Calculations on Al₂Pd₇Sr₃ (space group C2/m) with r²SCAN yield a length of lattice vector a of 9.832 Å, a unit-cell parameter b of 5.676 Å and a lattice parameter c of 9.004 Å. Calculations on SnAlTi₄C₂ (space group P6̄m2) with r²SCAN yield a length of lattice vector a of 3.111 Å, a lattice parameter c of 13.71 Å, a density of 5.217 g/cc, a mean nearest-neighbour distance of 2.319 Å and a minimum interatomic distance of 2.117 Å. Calculations on CuPt₃Ba₂Ge₄ (space group P4̄m2) with r²SCAN yield a length of lattice vector a of 4.519 Å and a lattice parameter c of 10.14 Å. Calculations on NaSnF2Br (space group P21/m) with HSE yield a length of lattice vector a of 6.685 Å, a unit-cell parameter b of 4.032 Å, a lattice parameter c of 8.071 Å, a density of 4.049 g/cc, a mean nearest-neighbour distance of 2.374 Å and a β (conventional cell) of 101.8 °. Calculations on SnCuCa (space group P4/nmm) with r²SCAN yield a length of lattice vector a of 4.485 Å and a lattice parameter c of 6.923 Å. Calculations on substitutional K on the Ca site (KCa) (site 1 of 3) in Ca₅P₈ (space group C2/m) (1 out of 10) with r²SCAN yield a length of lattice vector a of 6.973 Å, a unit-cell parameter b of 11.79 Å, a lattice parameter c of 7.600 Å, a doped-site bond distance d_avg, averaged over the 8 nearest neighbours of 3.183 Å and a change in average atomic volume of 2.033 %. With r²SCAN, we obtain for I substituting for Po in FrYPo2 (space group P63/mmc) (25% I) a length of lattice vector a of 4.625 Å, a lattice parameter c of 18.51 Å, a doped-site bond distance d_avg, averaged over the 3 nearest neighbours of 3.250 Å and a change in average atomic volume of -1.279 %. Calculations on substitutional Sb on the Al site (SbAl) in chalcopyrite copper aluminum disulfide (space group I4̄2d) (1 out of 8) with r²SCAN yield a length of lattice vector a of 5.333 Å, a lattice parameter c of 10.66 Å, a doped-site bond distance d_avg, averaged over the 4 nearest neighbours of 2.611 Å and a change in average atomic volume of 3.215 %. With HSE, we obtain for BaHAt (space group P4/nmm) a length of lattice vector a of 4.767 Å, a lattice parameter c of 8.166 Å, a density of 6.233 g/cc, a mean nearest-neighbour distance of 3.027 Å and a minimum interatomic distance of 2.720 Å. With HSE, we obtain for substitutional Sn on the Si site (SnSi) in HfSi₂O₆ (space group C2/c) (25% Sn-doped) a length of lattice vector a of 9.966 Å, a unit-cell parameter b of 9.336 Å, a lattice parameter c of 5.523 Å, a doped-site bond distance d_avg, averaged over the 4 nearest neighbours of 1.913 Å and a change in average atomic volume of 5.711 %. Calculations on substitutional Ge on the Ga site (GeGa) (site 1 of 2) in Al₃GaAs₄ (space group Cm) (1 out of 4) with r²SCAN yield a length of lattice vector a of 26.31 Å, a unit-cell parameter b of 4.027 Å, a lattice parameter c of 6.971 Å, a doped-site bond distance d_avg, averaged over the 4 nearest neighbours of 2.518 Å and a change in average atomic volume of 0.578 %. With r²SCAN, we obtain for P substituting for O (2-fold site) in In2Ge2O7 (space group Fd-3m) (1 in 28) a length of lattice vector a of 9.874 Å, a doped-site bond distance d_avg, averaged over the 2 nearest neighbours of 2.292 Å and a change in average atomic volume of 4.160 %. Calculations on ScI3 (space group R-3) with HSE06+D3 yield a length of lattice vector a of 7.244 Å, a lattice parameter c of 21.18 Å, a density of 4.405 g/cc, a mean nearest-neighbour distance of 2.882 Å and an average spacing between adjacent layers of 7.061 Å. In the lab, ScI3 (R-3) shows a = 7.149, c = 20.401 Å (BiI3 type) and a density of 4.7 g/cm³. With r²SCAN, we obtain for substitutional As on the Sn site (AsSn) in tin disulfide (SnS₂) (space group I4₁/amd) (1 out of 8) a length of lattice vector a of 7.337 Å, a lattice parameter c of 10.37 Å, a doped-site bond distance d_avg, averaged over the 6 nearest neighbours of 2.509 Å and a change in average atomic volume of -1.780 %. With GGA-PBEsol, we obtain for substitutional Mn on the Ru site (MnRu) in GaRhFeRu (space group F4̄3m) (1 out of 8) a length of lattice vector a of 5.932 Å, a doped-site bond distance d_avg, averaged over the 8 nearest neighbours of 2.565 Å and a change in average atomic volume of -0.295 %. Calculations on Co substituting for Ni (site 2 of 2) in La4Ni3O8 (space group I4/mmm) (1 in 6) with r²SCAN yield a length of lattice vector a of 3.976 Å, a lattice parameter c of 26.06 Å, a doped-site bond distance d_avg, averaged over the 4 nearest neighbours of 1.983 Å and a change in average atomic volume of 0.666 %. With r²SCAN, we obtain for Cs2NaTlF6 (space group Fm-3m) a length of lattice vector a of 8.992 Å. Experimentally, Cs2NaTlF6 (Fm-3m) has a = 8.995 Å (quoted from Schneider and Hoppe's 1970 synthesis paper). Calculations on Cs3Ag2Cl3Br2 (space group Fmmm) with r²SCAN yield a length of lattice vector a of 7.367 Å, a unit-cell parameter b of 7.369 Å and a lattice parameter c of 27.44 Å. Calculations on Ga₄Rh (space group P4̄2₁c) with r²SCAN yield a length of lattice vector a of 4.950 Å, a lattice parameter c of 6.559 Å, a density of 7.889 g/cc, a mean nearest-neighbour distance of 2.538 Å and a minimum interatomic distance of 2.538 Å. Calculations on Ga₂Sc₄O (space group I4/mmm) with r²SCAN yield a length of lattice vector a of 4.205 Å, a lattice parameter c of 14.63 Å, a density of 4.306 g/cc, a mean nearest-neighbour distance of 2.416 Å and a minimum interatomic distance of 2.102 Å. With r²SCAN+D3(BJ), we obtain for BiSF (space group Pnma) a length of lattice vector a of 6.699 Å, a unit-cell parameter b of 3.913 Å and a lattice parameter c of 8.564 Å. Calculations on WHfBaN₄ (space group P2₁/m) with r²SCAN yield a length of lattice vector a of 5.731 Å, a unit-cell parameter b of 5.876 Å and a lattice parameter c of 7.408 Å. With r²SCAN, we obtain for Ga3AlP4 (space group P-1) a length of lattice vector a of 3.850 Å, a unit-cell parameter b of 6.660 Å and a lattice parameter c of 13.01 Å. With r²SCAN+D3(BJ), we obtain for Sn₅S₆Se₄ (space group P3m1) a length of lattice vector a of 3.726 Å and a lattice parameter c of 30.30 Å. With r²SCAN, we obtain for substitutional In on the Ag site (InAg) in AgAu₂ (space group Fddd) (1 out of 8) a length of lattice vector a of 5.835 Å, a unit-cell parameter b of 5.832 Å, a lattice parameter c of 24.77 Å, a doped-site bond distance d_avg, averaged over the 12 nearest neighbours of 2.931 Å and a change in average atomic volume of 0.660 %. Calculations on substitutional Sn on the Mg site (SnMg) in RhRuZrMg (space group P4mm) (1 out of 8) with r²SCAN yield a length of lattice vector a of 3.221 Å, a lattice parameter c of 6.280 Å, a doped-site bond distance d_avg, averaged over the 14 nearest neighbours of 2.954 Å and a change in average atomic volume of 0.670 %. Calculations on Fe substituting for Rh (10-fold site) in YRh4Ga6 (space group P-6m2) (1 in 12) with r²SCAN yield a length of lattice vector a of 7.296 Å, a lattice parameter c of 3.809 Å, a doped-site bond distance d_avg, averaged over the 10 nearest neighbours of 2.670 Å and a change in average atomic volume of -0.775 %. With r²SCAN+D3(BJ), we obtain for NbW3S6Te2 (space group Cm) a length of lattice vector a of 26.69 Å, a unit-cell parameter b of 3.247 Å and a lattice parameter c of 5.697 Å. With r²SCAN, we obtain for Pb₄SSeTe₂ (space group Pm) a length of lattice vector a of 7.572 Å, a unit-cell parameter b of 4.364 Å and a lattice parameter c of 8.125 Å. With r²SCAN, we obtain for substitutional Ag on the Zn site (AgZn) (site 2 of 2) in Zn₂HgCdTe₄ (space group R3m) (1 out of 8) a length of lattice vector a of 4.473 Å, a lattice parameter c of 44.32 Å, a doped-site bond distance d_avg, averaged over the 4 nearest neighbours of 2.756 Å and a change in average atomic volume of 0.285 %. With r²SCAN, we obtain for PtCuGa4 (space group P4/mmm) a length of lattice vector a of 4.127 Å, a lattice parameter c of 5.853 Å, a density of 8.954 g/cc, a mean nearest-neighbour distance of 2.505 Å and a minimum interatomic distance of 2.492 Å. With r²SCAN, we obtain for Al₃Cu₂ (space group P3̄m1) a length of lattice vector a of 4.102 Å and a lattice parameter c of 4.992 Å. In the lab, it shows a = 4.106, c = 5.094 Å (powder).